Task: estimate the PBE result for Cs2NaInF6 in Fm-3m (remark: doubtful: it includes the strain energy of another functional's geometry).
Answer: enthalpy of formation -2.89 eV per atom

Q: What does r2SCAN give for zinc-blende SiC (under biaxial strain of +0.75% in the (110) plane)?
A: The ΔE vs. the undeformed cell is 2.066 meV per atom and the mean in-plane stress (negative in compression) is 4.319 GPa.

Task: estimate the HSE06 result for PbZrNSb in P3m1, trigonal.
Answer: calculated energy band gap 0.00 eV

Q: What does PBE give for GdAuIn in P-62m, hexagonal ([11-20], [0001] shear strain component = +4.5%)?
A: The largest atomic spin magnetic moment is 6.788 μ_B, the ΔE vs. the undeformed cell is 7.626 meV per atom and the shear stress is 2.265 GPa.

Task: estimate the PW91 result for TaNbC2 in P-3m1, trigonal (same cell size and shape as TaNbN2).
Answer: near-Fermi-level density of states (DOS, window half-width ≈ 0.2 eV) 0.230 states/eV per atom

Task: estimate the PBEsol result for HfNb2VC4 in R3m, rhombohedral.
Answer: near-Fermi-level density of states (DOS, window half-width ≈ 0.2 eV) 0.404 states/eV per atom

Q: What does rev-vdW-DF2 give for VSeTe in P-6m2, hexagonal?
A: The ρ is 6.375 g/cm^3, the avg. NN distance rNN is 2.600 Å, the a is 3.444 Å, the unit-cell edge length c is 13.06 Å and the mean V-site bond distance (CN = 6) is 2.600 Å.

Q: What does rVV10 give for Hf3Se4Te2 in P3m1, trigonal?
A: The ρ is 7.396 g/cm^3, the avg. NN distance rNN is 2.752 Å, the a is 3.859 Å, the unit-cell edge length c is 19.26 Å and the mean Hf-site bond distance (CN = 6) is 2.777 Å.

Task: estimate the r2SCAN result for Zn4Se3Te in P3m1, trigonal.
Answer: enthalpy of formation -0.75 eV per atom

Task: estimate the PBEsol result for YTaAg3Ga3 in P-4m2, tetragonal (under biaxial strain of +0.5% in the (110) plane).
Answer: ΔE vs. the undeformed cell 0.461 meV per atom and mean in-plane stress (negative in compression) 0.819 GPa

Q: What does HSE06@PBE give for zinc-blende CdTe in F-43m (+1.5% shear strain between [110] and [001])?
A: The calculated energy band gap is 1.42 eV.
Experimentally, unstrained CdTe (zinc blende, F-43m) has a band gap of 1.5 eV.

Task: estimate the PBE result for CdZn3O4 in Amm2, orthorhombic.
Answer: calculated lowest direct band-gap energy E_dir 0.232 eV
In the lab, CdZn3O4 (alloy, P63mc) shows a band gap of 2.46 eV (film, near-band-edge luminescence).

Task: estimate the SevenNet-0 (machine-learned potential) result for TaNbCN in R3m (+4.5% shear strain between [1-100] and [0001]).
Answer: ΔE vs. the undeformed cell 7.829 meV per atom and shear stress 5.436 GPa

Q: What does PBEsol give for BaZrTi2O7 in Imma, orthorhombic?
A: The harmonic average of the effective mass of holes over crystal directions is 0.689 m0.

Task: estimate the LDA result for CoCu3Al3 in R3m (-1.2% biaxial strain in the (0001) plane).
Answer: net magnetization 0.05 μB per atom

Task: estimate the PBE result for LaTaN2F2 in Cmc2_1, orthorhombic ([001], [010] shear strain component = +2.25%).
Answer: calculated energy band gap 2.34 eV